Calculated properties

A neutral Mg vacancy in MgCd2SeTe2 (space group C2) (24-atom cell, from the pure elements) was studied in MS0 (remark: doubtful: it includes the strain energy of another functional's geometry), where its formation energy equals 3.39 eV.

Within PBEsol+D3, a two-dimensional structure of BiSbSeTe₂ (space group R-3m) (3-layer-thick film) (remark: doubtful) is found to have an ionization potential of 4.94 eV.

Bismuth at the selenium position (site 2 of 2) in ordered Cd₀.₅Zn₀.₅S₀.₂₅Se₀.₇₅ (space group Amm2) (1/12 substitution) was studied in DFT (LDA) (remark: doubtful: the moment doesn't fit the electron count, so bands are partly filled on this k-mesh), where its net spin moment of the cell equals 0.740 μB and its largest spin moment on one atom equals 0.368 μB.

Lutetium at the scandium position in In₂ScYN₄ (space group C2/m) (1/4 substitution) was studied in hybrid DFT (HSE06), where its computed widest gap near the Fermi level equals 2.164 eV and its computed gap between filled and empty levels equals 2.164 eV.

A neutral vacancy on the tellurium sublattice in ordered MgSe₀.₅Te₀.₅ (space group R3m) (52-atom supercell, elemental reference states) was studied in DFT (PBEsol), where its formation energy equals 2.92 eV.

Within DFT (r2SCAN), cadmium at the gallium position (site 2 of 2) in Ga₂AgSe₄ (space group I-4) (1/10 substitution) (remark: doubtful: it includes the strain energy of another functional's geometry) is found to have a substitution energy of 1.13 eV.

Within r2SCAN+rVV10, the (100) surface plane of CrLiKO₄ (space group I-4) (11.0 Å thick film) is found to have an electron affinity of 2.73 eV.

Ga₂FeRu₃ (space group P4/mmm) was studied in r2SCAN+rVV10, where its density of states within about 0.4 eV of the Fermi level equals 0.767 states/eV per atom and its largest spin moment on one atom equals 3.014 μB.

Within DFT (PBEsol), lutetium at the barium position in RuLaBa₂O₆ (space group R-3) (1/6 substitution) (remark: not the ground state) is found to have a net spin moment of the cell of 8 μB and a largest spin moment on one atom of 1.523 μB.

Within HISS, the (100) surface plane of In₃N₂P (space group Imm2) (7.4 Å thick film) is found to have a computed band gap of 1.84 eV.

Within hybrid DFT (HSE06), the (001) surface plane of Al₈Ir₂W (space group Immm) (16.5 Å thick film) is found to have a work function of 4.85 eV.

When Ta (Im-3m) is measured, the volume is 18.01 Å³/atom (diffraction). Within DFT (PBEsol), α-Ta is found to have a volume of 17.7 Å³ per atom.